Computed values

We ran DFT-PBEsol on monoclinic KPb2Cl5 (P21/c, No. 14) (remark: it relaxed far from the starting structure) and found that its lattice constant a is 8.773 Å, its lattice constant b is 7.854 Å, its lattice constant c is 12.451 Å and its cell angle β is 89.96 degrees. When Co2VGa (Fm-3m) is calculated with r2SCANh, the lattice constant a is 5.725 Å. When it is measured, a = 5.779 Å (Heusler). We ran BEEF-vdW on monoclinic Bi3O4Cl (C2/c, No. 15) and found that its lattice constant a is 19.895 Å, its lattice constant b is 5.832 Å, its lattice constant c is 5.860 Å and its cell angle β is 106.82 degrees. When orthorhombic SrB4O7 (Pmn21, No. 31) is calculated with r2SCANh, the lattice constant a is 10.697 Å, the lattice constant b is 4.418 Å and the lattice constant c is 4.227 Å. As measured, it has a = 10.706, b = 4.431, c = 4.237 Å (diffraction, on the paper's own axes).